Simulation summary

chalcopyrite ZnSnAs2 (under uniaxial strain of -2.4% in the [001] direction) was studied in GGA-PBEsol, where its volume per atom equals 24.8 Å3/atom. As measured, unstrained ZnSnAs2 (I-42d) has a volume of 25.04 Å³/atom (diffraction).

Within Tersoff (force field), GeSi5 in I-4m2 (under uniaxial strain of -1% in the [110] direction) is found to have a volume per atom of 20.4 Å3/atom.

Within GGA-PBEsol, BTaO4 in I41/amd is found to have a volume per atom of 8.9 Å3/atom. Experimentally, it has a volume of 8.82 Å³/atom (diffraction).

zircon-type ScAsO4 was studied in r²SCAN, where its volume per atom equals 11.6 Å3/atom.

BeSe in P4/nmm was studied in SCAN+rVV10, where its volume per atom equals 18.7 Å3/atom.

Within HSE, AgCuCdSnSeS3 in P1 ((010) in-plane biaxial strain of +3%) is found to have a volume per atom of 24.5 Å3/atom.

Within optB88-vdW, YAlO2S in P4mm is found to have a volume per atom of 15.0 Å3/atom.

Within r²SCAN, Ba2SrRuSe6 in R-3 (remark: doubtful) is found to have a volume per atom of 29.8 Å3/atom.

Within r2SCAN+D3(BJ)-ATM, Ba2Ga2O5 in C2/m is found to have a volume per atom of 14.9 Å3/atom.

HfSnO4 in Cmmm ((001) in-plane biaxial strain of +0.5%) was studied in GGA-PBEsol, where its volume per atom equals 12.4 Å3/atom.

PtNi5 in P-6m2 ((0001) in-plane biaxial strain of +0.75%) was studied in MS-B86bl (remark: doubtful: the cell isn't fully relaxed), where its volume per atom equals 11.7 Å3/atom.

BeCdZn2Te4 in R3m was studied in GGA-PBEsol, where its volume per atom equals 27.9 Å3/atom.

Ag2SnGeAs2 in P1 was studied in r²SCAN, where its volume per atom equals 23.6 Å3/atom.

Within r²SCAN, PtBiTe in Pmn21 (under uniaxial strain of +2.4% in the [001] direction) is found to have a volume per atom of 26.6 Å3/atom.

Within SevenNet-0 (machine-learned potential), RbKAu2C4 in P-4m2 is found to have a volume per atom of 27.5 Å3/atom.

ZrTi2O in Cmmm was studied in GGA-PBEsol, where its volume per atom equals 14.4 Å3/atom.